Computed values

At the r²SCAN level, EuPdZn (Pnma) shows a volume of 21.0 Å³ per atom.
At the r2SCANh level, NaAlS2 (R-3m) shows a volume of 17.8 Å³ per atom.
At the r²SCAN level, KBeVO4 (I-4) shows a volume of 15.0 Å³ per atom.
According to r²SCAN, LaRu3Ge2 (P6/mmm) has a volume of 17.6 Å³ per atom.
According to r²SCAN, potassium metagallate (Pna21) has a volume of 15.3 Å³ per atom. Experimentally, KGaO2 (Pbca) has a volume of 15.07 Å³/atom (diffraction).
At the GGA-PBE level, V2BAs (P63/mmc) shows a volume of 12.4 Å³ per atom.
At the GGA-PBEsol level, zinc-blende iron mononitride shows a volume of 9.1 Å³ per atom. Measurements on it find a volume of 9.99 Å³/atom (diffraction).
At the r2SCAN+rVV10 level, RbOsO2F2 (P4/mmm) shows a volume of 15.1 Å³ per atom.
At the r²SCAN level, AlTiO3 (R-3) shows a volume of 9.5 Å³ per atom.
At the r2SCAN+rVV10 level, Mn2O3 (Fdd2) shows a volume of 9.8 Å³ per atom. Measurements on Mn2O3 (Ia-3) find a volume of 10.48 Å³/atom (diffraction).
At the HSE level, lithium tungstate (R-3) shows a volume of 13.7 Å³ per atom. Experiment gives it a volume of 13.61 Å³/atom (diffraction).
According to r²SCAN, Ta3NbNi2 (F222) has a volume of 15.5 Å³ per atom.
At the r²SCAN level, KGdCuO3 (C2/m) shows a volume of 14.4 Å³ per atom.
According to r²SCAN, CsMnFeSb2 (P42/mmc) has a volume of 30.7 Å³ per atom.
According to r²SCAN, CdMn4Fe3O12 (Im-3) has a volume of 9.7 Å³ per atom.
At the r²SCAN level, BaBiTaO6 (P-6c2) shows a volume of 16.6 Å³ per atom.